How well do first-principles methods describe hcp Pr?

Volume: calculated: r2SCAN 36.97 Å³/atom | experiment: 34.51 Å³/atom (diffraction)